formula & symmetry & system & experiment & theory & cell volume per atom [Å³ per atom] \\
\hline
cubic CaRaBaTeO$_6$ & #216 & - & - & PBEsol+D3(BJ) & 14.6 \\
monoclinic CdSrBaTeO$_6$ & #8 & - & - & DFT (PBEsol) & 14.1 \\
Ga2Al3N3P2 & R3m & at 7.5 GPa & - & MS-B86bl & 13.7 \\
tetragonal Ta$_2$ZrN & #129 & - & - & MS-B86bl & 15.3 \\
ZnSiSbAs & I212121 & - & - & r2SCAN meta-GGA & 24.4 \\
AlN & Fm-3m & at 10 GPa & AlN (P63mc) at ambient pressure: volume 10.43 Å³/atom (diffraction) & PET-OMat-S (machine-learned potential) & 8.1 \\
tetragonal RhMnHf$_2$ & #123 & - & - & rSCAN & 16.1 \\
orthorhombic Nb$_2$CaSrB$_8$ & #71 & - & - & HSEsol & 10.6 \\